First-principles data

- hexagonal Li-Zn compound Li2Zn (P6/mmm): DFT (LDA) V/N 13.9 A^3/atom
- trigonal tungsten titanium selenide (WTiSe4) (P-3m1): PBE+D3(BJ) mean density of states in a window of roughly ±0.4 eV centred on EF 0.278 states/eV per atom
- vacancy-ordered double perovskite Cs2SnCl6, +1.2% biaxial strain in the (001) plane: DFT (r2SCAN) V/N 32.4 A^3/atom; vs experimental value: unstrained Cs2SnCl6 (Fm-3m): volume = 30.97 Å³/atom (diffraction)
- orthorhombic rubidium potassium niobium oxide (RbKNb2O6) (Amm2): HSE06@PBE calculated Eg (direct) 3.767 eV
- orthorhombic titanium hafnium niobium oxide (TiHf2NbO8) (Pmmm), +2.4% biaxial strain in the (100) plane: SCAN (remark: doubtful: the run may have ended in a false, metastable or unconverged electronic or spin state) spin polarization ratio near the Fermi energy 30.61 %, maximum atom-resolved spin moment 0.375 Bohr magnetons
- hexagonal lanthanum zinc silicide (LaZn3Si2) (P6/mmm), started as P63/m: MACE-MPA-0 (machine-learned potential) V/N 18.2 A^3/atom
- cubic hafnium titanium nitride (Hf3TiN4) (Pm-3m), +2% biaxial strain in the (111) plane: optB88-vdW mean density of states in a window of roughly ±0.2 eV centred on EF 0.385 states/eV per atom
- hexagonal lithium barium phosphide (LiBaP) (P-62m), +2.4% biaxial strain in the (0001) plane: DFT-PBEsol calculated VBM–CBM gap 0.65 eV